Calculated properties

crystal & space group & case & method & remark & result & observed \\
\hline
Co3 Se4 & - & (001) film, thickness of about 11 Å, with substitution of the outermost Se by S & DFT (LDA) & - & calculated band gap 0.0 eV & - \\
fluorite-type SrF2 & - & substitutional Y on the Sr site, on 1 of 8 sublattice sites & DFT-PBEsol & - & substitution energy 1.9 eV & - \\
beta-InCl & No. 63 & neutral F interstitial, chlorine-rich, 24 atoms/cell & DFT (LDA) & - & formation energy -2.8 eV & - \\
InGaAl2P4 & P-42m & Pb substituting for In, 1 in 4 & DFT (LDA) & doubtful: the moment doesn't fit the electron count, so bands are partly filled on this k-mesh & net spin moment of the cell 0.877 μB; largest spin moment on one atom 0.132 μB & - \\
Nb2 S1 Te3 & - & sheet & r²SCAN+rVV10 & doubtful: it includes the strain energy of another functional's geometry & formation energy -0.6 eV/atom & - \\
Nb3CN2 & P-6m2 & neutral N interstitial, 24-atom cell & DFT-PBE & - & density of states within about 0.4 eV of the Fermi level 0.240 states/eV per atom & - \\
Ge1 Si2 Sn1 & No. 187 & substitutional Sb on the Sn site, on 1 of 8 sublattice sites & DFT (LDA) & doubtful: it includes the strain energy of another functional's geometry & substitution energy 0.4 eV & - \\
rock-salt InN & No. 225 & (001) facet, 11.8-Å-thick slab & DFT-PBE & doubtful & work function 4.3 eV & - \\
B1 C1 Mg1 & No. 187 & - & DFT-PBEsol & - & volume 9 Å³/atom & - \\
ilmenite MgSnO3 & - & - & HSE06@PBE & - & calculated smallest direct gap 4.583 eV & - \\
alpha-CdSO4 & - & (100) facet, 13.0-Å-thick slab & DFT (LDA) & - & electron affinity 5.1 eV & - \\
Li5 Mg1 & No. 187 & (11-20) facet, 9.2-Å-thick slab & PET-OMAD-S (machine-learned potential) & - & surface energy 0.5 J/m2 & - \\
C1 Ge1 Si1 Sn1 & No. 156 & neutral native Sn interstitial, 36-atom supercell, elemental reference states & PBE+D3(BJ) & doubtful: it includes the strain energy of another functional's geometry & formation energy 4.4 eV & - \\
rutile VO2 & No. 136 & (100) facet, 11.5-Å-thick slab & DFT-PBE & - & surface energy 0.5 J/m2 & - \\
face-centered cubic Au & - & (111) facet, 11.8-Å-thick slab & WC & doubtful: it includes the strain energy of another functional's geometry & surface energy 1.0 J/m2 & Au (Fm-3m): mean surface energy = 1.4 J/m² (solid-vapor) \\
Ni1 Ru1 Si4 & No. 12 & (100) facet, 18.8-Å-thick slab & DFT-PBE & - & work function 5.0 eV & - \\
Cd4 Hg1 Mg2 Te8 Zn1 & No. 44 & - & PET-OMat-S (machine-learned potential) & - & volume 35 Å³/atom & - \\
anatase TiO2 & I41/amd & N substituting for O, under +2.4% of biaxial strain in the (001) plane, 5% N & DFT-PBE & doubtful & largest spin moment on one atom 0.543 μB & - \\
Ge5 Si10 Sn1 & No. 1 & - & DFT-PBE & - & formation energy 0.1 eV/atom & - \\
Au1 Cu1 Sn2 & No. 164 & - & DFT-PBE & without LO-TO splitting & highest zone-center phonon 191 cm-1 & - \\
C54 TiSi2 & No. 70 & - & DFT (r2SCAN) & - & formation energy -0.5 eV/atom & formation enthalpy = -160 kJ/mol, or -0.554 eV/atom (mass spectrometry) \\
ZrTiSi4 & Amm2 & (010) surface, 7.2 Å film & DFT (LDA) & - & density of states within about 0.2 eV of the Fermi level 0.691 states/eV per atom & - \\
Al1 C1 N3 Nb3 & No. 25 & - & DFT-PBEsol & - & density of states within about 0.4 eV of the Fermi level 0.335 states/eV per atom & - \\
TaMoN2 & P3m1 & (11-20) surface, 4.6 Å film & DFT-PBEsol & - & surface energy 1.5 J/m2 & - \\